Simulation summary

CrVMoTiC2 in P4mm, no. 99 by DFT-HSE06 => bulk modulus 276 GPa
LiMgIrSn in F-43m by PET-OMAD-S (machine-learned potential) => lowest optical phonon at the zone centre (negative if imaginary) 134.2 cm⁻¹
ZrHf2SSe5 in P3m1 by TM => electron effective mass 0.51 m_e
LuSr2PO6 in Fm-3m, no. 225 by DFT-r2SCAN => density 6.750 g/cm³, mean distance to the nearest neighbour 1.976 Å, lattice constant a 7.773 Å, mean distance from the P site to its 6 nearest neighbours 1.726 Å
Si3Ge7 in R3m, no. 160, ε_biax = +2% in the (0001) plane by DFT-PBEsol (remark: doubtful: the gap is so narrow that the bands may be crossed or inverted) => calculated smallest direct gap 0.042 eV
CaSb2TiO6 in R3, no. 146 by DFT-PBEsol => lattice constant a 5.777 Å, lattice constant c 14.97 Å, density 4.921 g/cm³, mean distance to the nearest neighbour 1.995 Å
RbAgC2 in P4/mmm, on the lattice of KAgC2 by DFT-PBEsol (remark: without LO-TO splitting) => highest zone-center phonon 1982 cm-1 [experiment: unstrained RbAgC2 (P4/mmm): highest zone-centre phonon = 1961 cm⁻¹ (powder, Raman)]
Pb2MgSSe2 in Imm2 by DFT-PBEsol => bulk modulus 58 GPa
BiLi2RbBr3Cl3 in P1, no. 1, ε_biax = +0.5% in the (100) plane by DFT-r2SCAN => energy relative to the unstrained cell 0.117 meV/atom, mean in-plane stress, positive in tension 0.114 GPa
MgCoSb in F-43m, no. 216 by DFT-HSE06 => formation energy 0.01 eV/atom
Ca3PF3 in P21/m by BLYP => calculated band gap 1.08 eV
AlHgSF in P3m1, no. 156 by vdW-DF3-opt2 => formation energy -1.57 eV/atom
Ge7Si in Cm, +6.75% shear strain between [100] and [010] by DFT (LDA) => energy relative to the unstrained cell 13.40 meV/atom, shear stress 2.869 GPa
AlGa4BAs6 in P3m1, no. 156, lattice parameters set to Ga4AlBP6 values by MGGAC => calculated band gap 1.03 eV
4H-silicon carbide by DFT-r2SCAN => lattice constant a 3.078 Å, lattice constant c 10.08 Å, density 3.222 g/cm³, mean distance to the nearest neighbour 1.884 Å [experiment: a = 3.079, c = 10.073 Å (4H), density = 3.2 g/cm³ (4-layer polytype, ceramic, sintered, mixed 4H/6H, powder with 1.69 wt% O)]
In3BP4 in Amm2, no. 38 by SCAN (remark: doubtful: it includes the strain energy of another functional's geometry) => formation energy -0.09 eV/atom